Calculated properties

The (11-20) surface of Hf3N4 (R-3m) (8.5 Å film) was studied in DFT (r2SCAN), where its calculated E_gap equals 1.15 eV. Measurements on bulk Hf3N4 (I-43d) find a band gap of 2.05 eV (soft X-ray absorption and emission spectroscopy).
Within SevenNet-0 (machine-learned potential), Ni3AuInBi (P3m1, #156) (remark: without LO-TO splitting) is found to have a top zone-centre optical mode of 178 cm-1.